First-principles data

According to r2SCAN, cubic Li₂AuCl in Fm3̄m, No. 225 has a m_h* (harmonic average over directions) of 0.292 mₑ.
At the MS2 level, KCuSe in P-6m2 (remark: doubtful: it includes the strain energy of another functional's geometry) shows a ΔH_f of -0.65 eV per atom.
At the optB86b-vdW level, orthorhombic SrAg₂GeS₄ in I222, No. 23 (remark: doubtful: it includes the strain energy of another functional's geometry) shows a ΔH_f of -0.86 eV per atom.
At the r2SCAN+rVV10 level, B2 ruthenium aluminide in Pm3̄m, No. 221 (uniaxial strain ε = -4.5% along [111]) shows an electronic density of states near the Fermi level (within about 0.2 eV) of 0.712 states/eV per atom, an average electron speed at the Fermi level of 6.011 10⁵ m/s, a polarization-averaged intraband plasma energy of 8.173 eV, an in-plane Drude plasma frequency of 8.108 eV, an unscreened plasma frequency along c of 8.300 eV and a ρ × λ (directional average) of 5.536 10⁻¹⁶ Ω m².
At the LDA level, CdSb2 in I4122 shows an incompressibility of 40 GPa.
According to GW (G0W0 from HSE06), orthorhombic SiGe in Pmma, No. 51 has a calculated bandgap of 1.08 eV. As measured, Si0.5Ge0.5 (alloy, amorphous) has an optical gap of 1.43 eV (film, hydrogenated a-Si,Ge:H, about 50 at.% Ge, magnetron sputtered, Tauc plot).
At the HSE06 level, tetragonal Sr₂Se₃ in I4₁md, No. 109 shows an average volume per atom of 28.4 A^3/atom.
According to r2SCAN, isoferroplatinum (FePt₃) (uniaxial strain ε = +1.5% along [110]) (remark: not the ground state) has a ρ_calc of 18.01 g/cm³, a mean distance to the closest neighbouring atom of 2.747 Å, a minimum first-shell distance around Fe of 2.747 Å, a distance from Fe to its farthest first-shell neighbor of 2.791 Å and a mean lateral strain ε_lat of -0.504 %. Measurements on unstrained FePt3 (isoferroplatinum, Pm-3m) find a density of 18.42 g/cm³ (calculated from X-ray cell).
According to PBEsol, rhombohedral RbMgAs₃O₆ in R3, No. 146 has a Θ_D (elastic) of 236.6 K.
According to HSE06, herzenbergite (tin monosulfide) (under 2 GPa) has a calculated smallest direct gap of 1.358 eV. Experiment gives SnS (orthorhombic layered, Pnma) at ambient pressure a smallest direct gap of 1.33 eV (single crystal, 300 K, spectroscopic ellipsometry).
According to r2SCAN, rhombohedral Al₈P₇As in R3m, No. 160 (remark: without LO-TO splitting) has an ω_max(Γ) of 490 cm⁻¹.
According to r2SCAN, tetragonal Ba₄SbSe₂Br in I4/mmm, No. 139 (remark: doubtful) has an electron effective mass m* of 0.38 mₑ.
At the r2SCAN+SOC level, triclinic CdZnSi₂SbP₃ in P1, No. 1 shows an average volume per atom of 22.0 A^3/atom.
According to BEEF-vdW, orthorhombic NbInSn in Cmcm, No. 63 has an average volume per atom of 21.4 A^3/atom.
According to r2SCAN, MgSnF6 in P312 has a calculated bandgap of 6.13 eV.
According to MACE-MPA-0 (machine-learned potential), orthorhombic MoCu in Pmma, No. 51 has a lowest optical-branch frequency at the BZ center (negative for an imaginary mode) of 23.67 cm⁻¹.